MS-B86bl predicts that Nb7Ir6 (space group R-3m, No. 166) has a density of states within about 0.4 eV of the Fermi level of 0.834 states/eV per atom. PBEsol gives Ti5TaC5 (space group P-1, No. 2) (remark: doubtful: it relaxed to a cell whose proportions differ from the given one's by over 8%) a density of states within about 0.4 eV of the Fermi level of 0.356 states/eV per atom. HSE06 predicts that the point defect Gd(Nb) (8-fold site) in hexagonal pentaniobium trisilicide (1 in 20) has a density of states within about 0.4 eV of the Fermi level of 0.524 states/eV per atom, a spin polarisation near the Fermi level of -2.31 %, a net spin moment of the cell of 8.809 μB and a largest spin moment on one atom of 7.124 μB. r2SCAN+SOC gives Sr2Au2Sb (space group P4/mbm) a density of states within about 0.4 eV of the Fermi level of 0.411 states/eV per atom. HISS predicts that HfZrSe2Te2 (space group P-3m1, No. 164) has a density of states within about 0.4 eV of the Fermi level of 0.048 states/eV per atom. Measurements on ScFeGe (P-62m) find an ordered moment of 0.53 μB (for Fe, at 4 K, by neutron diffraction, on a single crystal). HSE12s predicts that ScFeGe (space group P4/nmm, No. 129) has a density of states within about 0.4 eV of the Fermi level of 0.318 states/eV per atom, a spin polarisation near the Fermi level of -41.03 % and a largest spin moment on one atom of 3.366 μB. AM05 gives CaMg5AlIn (space group C2/c, No. 15) (remark: doubtful) a density of states within about 0.4 eV of the Fermi level of 0.360 states/eV per atom. PBEsol gives the point defect V(Nb)^{0} in Mg4ZrNb3N8 (space group R-3m, No. 166) (32-atom cell) a density of states within about 0.4 eV of the Fermi level of 0.208 states/eV per atom. HISS gives Pt4Pd3Al (space group C2/m, No. 12) a density of states within about 0.4 eV of the Fermi level of 0.653 states/eV per atom. r²SCAN predicts that the point defect V(Ca)^{0} in Ca2Zn4GeSi3 (space group P-4m2, No. 115) (30-atom cell) has a density of states within about 0.4 eV of the Fermi level of 0.218 states/eV per atom. WC predicts that the point defect Zn(Fe) (site 2 of 5) in Fe5Co (space group P-3m1, No. 164) (10% Zn) (remark: doubtful: the cells may be in different spin or electronic states, so their differences needn't come from the stated change) has a density of states within about 0.4 eV of the Fermi level of 1.460 states/eV per atom. vdW-DF2 predicts that vanadium at the Ti position (next to 1 Ga, 12 Mn and 3 Ti) in Ti3Mn8Ga (space group P3m1, No. 156) (1 in 9) has a density of states within about 0.4 eV of the Fermi level of 1.284 states/eV per atom. optB88-vdW predicts that the point defect Pb(Ti) in Ti2ZnN MAX phase (1 in 16) has a density of states within about 0.4 eV of the Fermi level of 0.530 states/eV per atom. PBEsol predicts that the point defect In(Sb) in Zr6PtSb2 (space group P31m, No. 157) (1 in 12) has a density of states within about 0.4 eV of the Fermi level of 0.776 states/eV per atom. r²SCAN predicts that the point defect S(i)^{0} in MgSnS2 (space group Pmmm, No. 47) (24-atom cell) has a density of states within about 0.4 eV of the Fermi level of 0.012 states/eV per atom. r²SCAN gives Ta2CrB2 (space group P4/mbm) a density of states within about 0.4 eV of the Fermi level of 0.265 states/eV per atom. SCAN gives AISe (AgInSe2) (space group R-3m, No. 166) a density of states within about 0.4 eV of the Fermi level of 0.298 states/eV per atom. PBEsol predicts that the point defect Li(V) in spinel Mg2VO4 (12.5% Li) has a density of states within about 0.4 eV of the Fermi level of 0.314 states/eV per atom, a spin polarisation near the Fermi level of 80.34 %, a net spin moment of the cell of 4 μB and a largest spin moment on one atom of 0.651 μB. HLE17 predicts that the point defect Ir(Co) in Co2AlSi2 (space group P-3m1, No. 164) (1 in 18) has a density of states within about 0.4 eV of the Fermi level of 0.322 states/eV per atom. r²SCAN predicts that CaRu2As2 (space group I4/mmm, No. 139) has a density of states within about 0.4 eV of the Fermi level of 0.316 states/eV per atom. HSE06 gives the point defect V(Te)^{0} (site 3 of 6) in TiMo3Se2Te6 (space group P3m1, No. 156) (36-atom cell) a density of states within about 0.4 eV of the Fermi level of 0.194 states/eV per atom. HSE06 predicts that a neutral Au-on-Al antisite in Zr3Pt2AuAl3 (space group P31m) (54-atom cell) has a density of states within about 0.4 eV of the Fermi level of 0.435 states/eV per atom. AM05 gives the point defect Ga(Al) in IrCuAl2 (space group Fm-3m, No. 225) (1 in 16) a density of states within about 0.4 eV of the Fermi level of 0.375 states/eV per atom. HSE06 gives RuZnSn4 (space group I4/mcm) (remark: doubtful: the k-mesh, or the interpolation on it, may be too coarse) a density of states within about 0.4 eV of the Fermi level of 0.219 states/eV per atom. r²SCAN predicts that the point defect Zn(Al) (5-fold site) in Ti2CoCu3Al2 (space group Pm, No. 6) (1 in 8) has a density of states within about 0.4 eV of the Fermi level of 0.645 states/eV per atom. r2SCAN+rVV10 predicts that Pd substituting for Cu (next to 4 Al and 8 Cu) in Cu5Al4 (space group I4/mmm) (1 in 15) has a density of states within about 0.4 eV of the Fermi level of 0.234 states/eV per atom. r2SCAN-L gives B substituting for Si (site 6 of 6) in Si2CGe (space group Pmm2) (1 in 24) a density of states within about 0.4 eV of the Fermi level of 0.108 states/eV per atom. PBEsol gives BaIn3Bi2 (space group C2/m, No. 12) a density of states within about 0.4 eV of the Fermi level of 0.406 states/eV per atom. HSEsol predicts that the point defect W(Ta) in Cr2Ta2C3 (space group P-1, No. 2) (1 in 10) has a density of states within about 0.4 eV of the Fermi level of 0.323 states/eV per atom. HSE06 predicts that the point defect Ga(Sc)^{0} in YScGa (space group P4/nmm, No. 129) (24-atom cell) has a density of states within about 0.4 eV of the Fermi level of 0.776 states/eV per atom. vdW-DF2 predicts that the point defect Sn(Bi) in Sc4BiAs2 (space group P21/m, No. 11) (1 in 4) has a density of states within about 0.4 eV of the Fermi level of 0.686 states/eV per atom. PBEsol predicts that Sr2InReO6 (space group P21/c) has a density of states within about 0.4 eV of the Fermi level of 0.360 states/eV per atom, a spin polarisation near the Fermi level of 94.00 %, a shear modulus (Hill average) of 61.89 GPa, a Young's modulus (Hill average) of 164.1 GPa, a largest spin moment on one atom of 1.035 μB and a Poisson's ratio (Hill average) of 0.326.